compound & symmetry & system & theory & result & experiment \\
\hline
NbAg4 & I4/m & -3% biaxial strain in the (001) plane & r2SCAN meta-GGA & lowest zone-centre optic mode frequency (negative when imaginary) 116.8 cm^-1 & - \\
CdMg$_5$S$_5$Se & P3m1 & - & r2SCAN+D3(BJ) & hole effective mass (harmonic mean over directions) 0.730 m0 & - \\
Cd$_2$Br$_3$Cl$_3$ & C2 & at 1.5 GPa & PET-OMAD-S (machine-learned potential) & atomic volume 27 A^3/atom & - \\
Mg2ScPd & F-43m & - & vdW-DF3-opt1 & atomic volume 18 A^3/atom & - \\
C54 TiSi2 & Fddd & +2.4% uniaxial strain along [001] & r2SCAN meta-GGA & unit cell dimension a 4.750 Å; b-axis length 8.209 Å; cell parameter along the c axis 8.737 Å; density 4.056 g/cm3; mean nearest-neighbor separation 2.568 Å; minimum distance from Ti to its nearest neighbors 2.591 Å & TiSi2 (Fddd): a = 4.8, b = 8.27, c = 8.55 Å (quoted from Rosenkranz and Frommeyer, on the paper's own axes); unstrained TiSi2 (orthorhombic, Fddd): density = 3.9 g/cm³ \\
BeZn$_3$Te$_4$ & I$\bar{4}$2m & +2% biaxial strain in the (001) plane, other dimensions held & WC & theoretical minimum direct band gap 1.561 eV & - \\
ZnS & P3m1 & +0.8% biaxial strain in the (0001) plane & r2SCAN+D3(BJ) & theoretical bandgap 2.7 eV & unstrained ZnS (phase not stated): band gap = 3.7 eV (0 K) \\
Ti$_6$Nb$_4$CoPd & I4/mmm & +1% biaxial strain in the (110) plane & DFT (PBEsol) & lowest zone-centre optic mode frequency (negative when imaginary) 66.92 cm^-1 & - \\